Formula; Space group; Functional; Calculated band gap Eg [eV]; experiment
BiCuSCl2; Cmcm; HSE06; 1.69; band gap 1.44 eV (polycrystal, optical transmission)
orthorhombic Li₂VI₄; Cmmm; r²SCAN+rVV10; 2.18; -